Computed values

r²SCANh+SOC predicts that stannite copper zinc tin sulfide has a computed smallest valence-to-conduction band gap at the same k-point of 0.977 eV.

WC predicts that orthorhombic sodium indium phosphide Na3InP2 [Ibam] has a computed smallest valence-to-conduction band gap at the same k-point of 0.799 eV. Experimentally, Na3InP2 (P21/c) has a band gap of 1.37 eV (powder, UV-Vis reflectance).